Calculated properties

[HSE12] KFeAgF6 (space group C2), (100) surface, 5.9 Å film: calculated band gap = 3.76 eV
[HSE06] MgAg₃Ga₃ (space group No. 148), neutral Mg vacancy, 28-atom simulation cell, with respect to the elemental phases (remark: doubtful: it includes the strain energy of another functional's geometry): ΔEf = 0.82 eV
[HSE06] lithium niobate-type ZnGeO₃: electron effective mass m* = 0.26 mₑ
[HSE06] Pd₄Au (space group No. 71), (001) surface, thickness t = 6.9 Å (remark: doubtful: it includes the strain energy of another functional's geometry): γ_surf = 1.58 J/m^2
[r2SCAN+rVV10] KLi₂Sb (space group No. 59) (remark: doubtful: it includes the strain energy of another functional's geometry): formation energy = -0.68 eV per atom
[r2SCAN+SOC] Mg₅PdIn (space group No. 123), Cd substituting for In, 1 of 4 replaced: average DOS within approximately ±0.4 eV of the Fermi level = 0.347 states/eV per atom
[PBEsol+DMFT] Ru2Rh3Co5 (space group P3m1): maximum long-time d-shell magnetic moment in the paramagnetic phase = 0.973 μ_B, maximum equal-time d-shell moment = 1.713 μ_B
[PBEsol] LaYSi₂O₇ (space group No. 5): calculated band gap = 4.75 eV
[r2SCAN] NbSn₂ (space group No. 140), (100) surface, thickness t = 10.3 Å: calculated band gap = 0.00 eV; vs lab value: bulk NbSn2 (Fddd): band gap 0 eV (a metal, no gap)
[MVS] Fe₂Co₃Ge (space group No. 164): calculated band gap = 0.00 eV
[HSE06] ThTlAuSeS₂ (space group No. 63) (remark: doubtful: it includes the strain energy of another functional's geometry): energy of mixing ΔE_mix (reference states: ThTlAuSe₃ and ThTlAuS₃, both in space group Cmcm) = 3.640 meV/atom
[LDA] AgGaSe2 (space group P-4m2): calculated band gap = 0.00 eV; vs lab value: AgGaSe2 (I-42d): band gap 1.76 eV (single crystal, 295 K, optical absorption edge)